According to vdW-DF-cx, MnCo2Ga3 (P4/mmm, No. 123) has a magnetization M of 0.39 μB/atom.

According to DFT (LDA), K4Ga3BC4 (Imm2) (remark: doubtful: it includes the strain energy of another functional's geometry) has a formation energy from the elements of 0.49 eV/atom.

At the rVV10 level, SnSTe (C2/m, No. 12) (-0.8% biaxial strain in the (100) plane) shows a cell volume per atom of 29.2 A^3/atom.

At the DFT-HSE06 level, ordered Si0.5Sn0.5 (P3m1, No. 156) (+2.4% biaxial strain in the (10-10) plane) shows a density of states N(E) averaged over approximately EF ± 0.2 eV of 0.105 states/eV per atom.

According to PET-OMat-S (machine-learned potential), Y2AuCu3 (P4mm) has a Voigt–Reuss–Hill shear modulus of 25.52 GPa, a Young's modulus (Voigt–Reuss–Hill average) of 69.73 GPa, a C11 of 111.8 GPa, a C12 of 66.60 GPa, a C13 of 73.49 GPa and a C33 of 137.1 GPa.

At the DFT-PBEsol level, TbRu2B2 (I4/mmm, No. 139) (-0.5% uniaxial strain along [110]) shows a calculated band gap of 0.00 eV.

At the MACE-MPA-0 (machine-learned potential) level, RbAg3TeSe (P3m1, No. 156) shows a formation energy from the elements of -0.41 eV/atom.

According to DFT-PBEsol, hexagonal K3Bi (P63/mmc) (remark: doubtful: the gap is so narrow that the bands may be crossed or inverted) has a calculated band gap of 0.08 eV.

According to DFT-r2SCAN, Cu2SnTe3 (Imm2, No. 44) (at 4.5 GPa) has a lowest zone-centre optic mode frequency (negative when imaginary) of 41.63 1/cm.

At the DFT-PBEsol level, alpha-CdSO4 (at 8 GPa) shows a calculated minimum direct energy gap of 4.028 eV.

At the r2SCAN+D3(BJ) level, W2SnS3Se3 (Cm, No. 8) shows a calculated minimum direct energy gap of 0.599 eV.

At the PET-OMAD-S (machine-learned potential) level, Ga4AlBN6 (R3, No. 146) shows a formation energy from the elements of -0.75 eV/atom.

According to PET-OMat-S (machine-learned potential), LiAgAl2Se4 (I-42m) has a formation energy from the elements of -0.84 eV/atom.

At the DFT-PBEsol level, Ti2Ir3Ga (P4/mmm, No. 123) (remark: doubtful: the cell is unstable against strain in DFT) shows a C11 of 112.8 GPa, a C12 of 380.5 GPa, a C13 of 185.2 GPa, a C33 of 416.6 GPa and a C44 of 92.27 GPa.

According to DFT-r2SCAN, Y2AlAg (Fm-3m, No. 225) has a calculated band gap of 0.00 eV.

At the DFT-r2SCAN level, Ba2HFCl2 (P-4m2, No. 115) (remark: without LO-TO splitting) shows a highest phonon wavenumber at q = 0 (without LO–TO splitting) of 844 1/cm.

At the PET-OMat-S (machine-learned potential) level, Zr8Co3Ni (P422, No. 89) shows a formation energy from the elements of -0.28 eV/atom.

According to MACE-MPA-0 (machine-learned potential), TaSiAs (P4/nmm, No. 129) has a cell volume per atom of 16.2 A^3/atom. Experimentally, TaSiAs (P4/nmm) has a volume of 16.03 Å³/atom (diffraction).

At the DFT-HSE06 level, Sr2RuAlO6 (Fm-3m, No. 225) (+1.5% biaxial strain in the (001) plane) (remark: not the ground state) shows a calculated band gap of 1.79 eV.

At the DFT-HSE06 level, TiNb2 (Fd-3m, No. 227) (remark: doubtful: it includes the strain energy of another functional's geometry) shows a formation energy from the elements of 0.26 eV/atom.

According to DFT-PBEsol, ordered Mo0.5W0.5Al2 (Cmmm, No. 65) has a lowest zone-centre optic mode frequency (negative when imaginary) of -142.1 1/cm.

At the DFT (LDA) level, RuPt (P4/mmm) shows a density of states N(E) averaged over approximately EF ± 0.4 eV of 1.264 states/eV per atom.

At the DFT-r2SCAN level, Nb7MoC4 (P3m1, No. 156) shows a formation energy from the elements of -0.56 eV/atom.

At the DFT-r2SCAN level, Na2Li2SrP2 (R-3m) shows a calculated band gap of 1.52 eV.